Crystal  Symmetry  System  Functional  Remark  Result  measured
YIrSi  P213  -  DFT-r2SCAN  -  atomic volume 20.0 Å^3/atom  -
orthorhombic BaPdIn₂  Cmcm  -  DFT-r2SCAN  -  modulus of rigidity 22 GPa; modulus of elasticity 56 GPa  -
orthorhombic SrSeO₃ (strontium selenite)  Pnma  -  r2SCAN+rVV10  -  atomic volume 15.0 Å^3/atom  SrSeO3 (P21/m): volume 15.29 Å³/atom (295 K, diffraction)
tetragonal AgCuInGaSe₄  I4̄  -  r2SCAN+rVV10  -  crystallographic density D_x 5.73 g/cm^3; cohesive energy E_c 3.50 eV per atom  -
Nb3Mo3TlIn2B6  Pmmn  no spin  r2SCAN+rVV10  -  ΔH_f -0.53 eV per atom  -
monoclinic Mg₇Nb₁₈O₃₆  Pm  -  DFT-PBEsol  -  ΔH_f -2.56 eV per atom  -
rhombohedral EuUS₂  R3̄m  -  DFT-r2SCAN  -  calculated electronic band gap 0.00 eV  -
orthorhombic Ba₂SnSe₃F₂  Pnma  K substitutional on Ba (K_Ba)  r2SCAN+rVV10, against HSE06's band edges  -  depth ΔE of the deepest defect level from the closer of E_c and E_v 0.55 eV; dopant acceptor level above the VBM 0.55 eV  -
Sr3SbAs  Pnma  -  r2SCAN+rVV10  -  bulk modulus K 34 GPa  -
(321) tetragonal Zr₄TiAgIn₂ surface  I4/mcm  -  DFT-r2SCAN  -  E_surf 1.54 J/m²  -
Be4TeSe3  I-42m  N on Se's site  a hydrogen-like model (on r2SCAN+rVV10's band mass)  a hydrogen-like estimate  nitrogen acceptor depth relative to the valence band edge 0.15 eV; depth ΔE of the deepest defect level from the closer of E_c and E_v 0.15 eV  -
cubic LiNiAl₂  Fm3̄m  -  DFT-r2SCAN  -  net magnetic moment μ 0.00 Bohr magnetons per atom  -
orthorhombic Sc₆Ti₂₀WC₂₆  Imm2  -  DFT-r2SCAN  -  atomic volume 10.8 Å^3/atom  -
tetragonal Ba₂ScZr₂N₃  P4/nmm  -  DFT-r2SCAN  the magnetic order is undecided  maximum local magnetic moment 0.32 Bohr magnetons; magnetization 0.03 T; abs((N_↑ − N_↓)/(N_↑ + N_↓)) at E_F 13 %  -
CaMg2Mn2(CN2)5  P-1  -  r2SCAN+rVV10, without spin-orbit coupling, averaged at 300 K, over all directions  -  mean hole effective mass m_h* 9.50 m_0  -
Ir2GaGe2  P-4c2  (110) surface  DFT-r2SCAN  -  E_surf 0.96 J/m²  -